[GGA-PBE] tetragonal Al₆TaTi in P4/mmm: average volume per atom = 15.9 A^3/atom
[MACE-MPA-0+D3(BJ) (machine-learned potential)] tetradymite-type Sb₂SeTe₂, under biaxial strain of +1% in the (0001) plane (remark: without LO-TO splitting): highest phonon wavenumber at q = 0 (without LO–TO splitting) = 176 1/cm; vs lab value: unstrained Sb2SeTe2 (rhombohedral tetradymite-type, R-3m): highest zone-centre phonon 168 cm⁻¹ (300 K, polarised micro-Raman)
[GGA-PBE] trigonal HfCuN₂ in P3m1, -1.5% axial strain in the [0001] direction: average DOS within approximately ±0.2 eV of the Fermi level = 0.876 states/eV per atom, mean Fermi speed = 2.466 10⁵ m/s, E(ε) − E(0) = 2.511 meV atom⁻¹
[GGA-PBEsol] orthorhombic Ni₂CoSi₆ in Immm: average DOS within approximately ±0.2 eV of the Fermi level = 0.149 states/eV per atom
[PBE+D3] Pb2HgGa2O6 in R-3m (remark: doubtful): hole eff. mass (directional harmonic avg.) = 2.007 m₀
[GGA-PBE] BiCl3, sheet: formation energy per atom = -1.05 eV/atom
[GGA-PBE] rhombohedral NiCo₂RuSi₄ in R3̄m, -3.6% axial strain in the [112̄0] direction: lattice constant c = 20.01 Å, density = 7.133 g/cc, avg. NN distance rNN = 2.388 Å, minimum first-shell coordination distance d_min of Si = 2.357 Å, longest center-to-vertex distance in the Si coordination polyhedron = 3.017 Å, mean transverse strain ε_trans = 1.483 %
[GGA-PBEsol] monoclinic NbCu₄Li₃O₈ in C2/m, +1.2% axial strain in the [001] direction: average DOS within approximately ±0.4 eV of the Fermi level = 0.251 states/eV per atom, spin polarisation near the Fermi level = 2.98 %, largest local spin magnetic moment μ_spin = 0.530 μ_B, E(ε) − E(0) = 0.579 meV atom⁻¹, stress along the uniaxial loading direction (positive for tension) = 1.818 GPa
[GGA-PBE] tetragonal PdPtFe₃ in P4mm: net spin moment = 1.78 Bohr magnetons per atom
[GFN1-xTB (tight binding)] Ga3BAs4 in P-43m: average volume per atom = 21.0 A^3/atom
[GGA-PBEsol] Pb2HfZrO6 in Pmm2: calculated direct band gap = 2.459 eV
[r²SCAN] δ-WN in P-6m2, +1% biaxial strain in the (0001) plane: average DOS within approximately ±0.2 eV of the Fermi level = 0.511 states/eV per atom, mean Fermi speed = 7.053 10⁵ m/s